| Formula | Symmetry | System | experiment | Theory | Remark | Result |
|---|---|---|---|---|---|---|
| cubic TiPdAgAl | F-43m, no. 216 | - | - | DFT-PBE | doubtful: it includes the strain energy of another functional's geometry | energy of formation -0.3 eV/atom |
| tetragonal Pt5TlAs | P4/mmm, no. 123 | - | - | AM05 | - | energy of formation -0.1 eV/atom |
| cubic CoAl3 | Pm-3m, no. 221 | uniaxial strain ε = +1.5% along [111] | - | MEAM (force field) | - | volume 14 Å³/atom |
| α-PbO2-type titanium dioxide | - | - | TiO2 (anatase, I41/amd): electron mass 1 m_e (approximate) | GFN1-xTB (tight binding) | doubtful | mean electron mass 4.20 m_e |
| monoclinic CrMn2S3 | C2/m, no. 12 | - | - | MACE-MPA-0 (machine-learned potential) | - | lowest optical phonon at the zone centre (negative if imaginary) 64.54 cm⁻¹ |
| cubic silver oxide | Pn-3m, no. 224 | - | band gap 1.2 eV (300 K) | DFT-PBE | doubtful: the gap is so narrow that the bands may be crossed or inverted | theoretical smallest direct gap 0.047 eV |
| trigonal NaMn2F6 | P321, no. 150 | - | - | PBE+U | - | largest spin moment on one atom 4.640 μB |
| ilmenite TiFeO3 | R-3 | +2.4% biaxial strain in the (0001) plane | - | DFT-PBE | - | net moment 0.8 μB/atom |
| rhombohedral ordered Cd0.2Zn0.8S | R3m, no. 160 | under biaxial strain of +1.2% in the (0001) plane | - | PET-OMAD-S (machine-learned potential) | - | volume 21 Å³/atom |
| monoclinic Co2Ag3Al | P2/m, no. 10 | - | - | DFT-PBEsol | - | theoretical band gap 0.0 eV |
| trigonal tin nitride | P31c, no. 159 | uniaxial strain ε = -2.4% along [1-100] | - | DFT-PBEsol | - | mean transverse strain 0.782 % |
| hexagonal NaNbO2 | P6_3/mmc, no. 194 | - | - | DFT-PBEsol | without LO-TO splitting | top optical phonon 685 cm-1 |
| Ruddlesden-Popper strontium orthotitanate | - | +1.5% (100) biaxial strain, out-of-plane dimension fixed | - | DFT-r2SCAN | - | energy relative to the unstrained cell 6.174 meV/atom; mean in-plane stress, positive in tension 4.640 GPa |
| hexagonal manganese antimonide | P6_3/mmc, no. 194 | at a pressure of 7.5 GPa | MnSb (P63/mmc) at ambient pressure: net moment 1.8 μB/atom | DFT-PBEsol | - | net moment 1.1 μB/atom |
| tetragonal CaCu2O2 | I4_1/amd, no. 141 | uniaxial strain ε = +1.6% along [110] | - | DFT-r2SCAN | - | lattice constant a 5.270 Å; lattice constant c 9.512 Å; density 5.009 g/cm³; mean distance to the nearest neighbour 1.932 Å; shortest distance from Ca to its first shell of neighbours 2.274 Å; longest distance from Ca to its first shell of neighbours 2.274 Å |
| monoclinic GeSi2N4 | Cc, no. 9 | - | - | HSE06@PBE | - | theoretical smallest direct gap 4.834 eV |